Computed values

[RPBE] B2NP (P3m1, No. 156): mean electron effective mass = 0.42 m_e
[DFT-PBE] SnWS4 (P-6m2, No. 187) (remark: doubtful: it includes the strain energy of another functional's geometry): formation energy = -0.32 eV/atom
[DFT-PBE] CuRh (P6_3/mmc, No. 194): density = 10.41 g/cm³, mean distance to the nearest neighbour = 2.647 Å, lattice constant a = 2.669 Å, lattice constant c = 8.611 Å, mean distance from the Rh site to its 12 nearest neighbours = 2.658 Å
[DFT (LDA)] NbAg2KS4 (I-42m, No. 121): mean electron effective mass = 0.45 m_e
[MACE-MPA-0 (machine-learned potential)] SnVS2Se2 (P3m1, No. 156) (remark: doubtful: it includes the strain energy of another functional's geometry): formation energy = -0.47 eV/atom
[DFT-PBE] ScN (P6_3mc, No. 186), in the unit cell of GaN: mean electronic relative permittivity = 6.847, long-wavelength refractive index (mean over directions) = 2.617, birefringence (extraordinary less ordinary index) = 0.051; vs lab value: ScN (Fm-3m): electronic permittivity = 8.3 (film, spectroscopic ellipsometry); unstrained ScN (Fm-3m): refractive index = 2.46
[DFT-PBEsol] CdMgGe2P4 (I-4, No. 82), under biaxial strain of +1.2% in the (001) plane: volume = 22.2 Å³/atom
[DFT (LDA)] Sn4Cu3Pt (P2/m, No. 10), under biaxial strain of +1% in the (010) plane: volume = 18.5 Å³/atom
[DFT-PBEsol] cubic perovskite TiCaO3 (remark: doubtful): lowest optical phonon at the zone centre (negative if imaginary) = -139.9 cm⁻¹
[DFT-PBE] Al5Cu2Ni2Ir (Cm, No. 8), under biaxial strain of -2% in the (001) plane: lattice constant a = 11.80 Å, lattice constant b = 3.953 Å, lattice constant c = 6.836 Å, density = 6.988 g/cm³, mean distance to the nearest neighbour = 2.441 Å, shortest distance from Al to its first shell of neighbours = 2.357 Å
[r²SCAN+D3(BJ)-ATM] Ag3Ca3PAs2 (P-6, No. 174), under biaxial strain of -2.4% in the (0001) plane: volume = 19.9 Å³/atom
[PBE+U] Cr2LaCaO6 (Pc, No. 7): lattice constant a = 5.453 Å, lattice constant b = 5.517 Å, lattice constant c = 9.449 Å, β of the conventional cell = 125.2 °
[DFT-PBE] W2MoCrN4 (Cm), +1.5% biaxial strain in the (100) plane (remark: doubtful): density of states within about 0.2 eV of the Fermi level = 0.501 states/eV per atom, energy relative to the unstrained cell = 8.231 meV/atom, mean in-plane stress, positive in tension = 9.078 GPa
[DFT (r2SCAN)] diamond-cubic Ge (Fd-3m) (remark: doubtful: it includes the strain energy of another functional's geometry): energy relative to the P43212 structure = -167.9 meV/atom
[WC] InAg2Sc (Fm-3m, No. 225): density of states within about 0.2 eV of the Fermi level = 0.387 states/eV per atom, mean Fermi velocity = 6.283 10⁵ m/s
[DFT-PBEsol] ZnN2O6 (Pa-3, No. 205): volume = 11.6 Å³/atom